Computed values

Compound & Symmetry & System & Theory & Remark & Ionization potential (IP) [eV] & observed \\
\hline
(110)-oriented cubic AlP surface & - & 5.8 Å film & hybrid DFT (HSE06) & - & 6.1 & - \\
(001)-oriented SrI$_2$ surface & Pnma & 8.5 Å film & PBE0@PBE & - & 7.4 & - \\
(010)-oriented Li$_2$TaNbO$_6$ surface & Amm2 & 10.0 Å film & DFT (PBE) & - & 7.5 & - \\
BiSb$_3$Se$_2$Te$_3$S & - & freestanding sheet & HSE06@PBE & doubtful & 5.1 & - \\
(100)-oriented SnSiGe$_2$ surface & Pmn2$_1$ & 4.1 Å film, hydrogen-capped & DFT (PBEsol) & - & 4.9 & - \\
MoSTe & Cm & sheet, 1 layer & DFT-LDA & - & 5.4 & - \\
(110)-oriented cubic CdTe surface & - & 4.7 Å film & LAK & - & 5.6 & ionisation energy 5.78 eV ((110) face) \\
(10$\bar{1}$0)-oriented LiAgF$_2$ surface & R$\bar{3}$m & 5.1 Å film & revPBE+D3(BJ) & - & 5.6 & - \\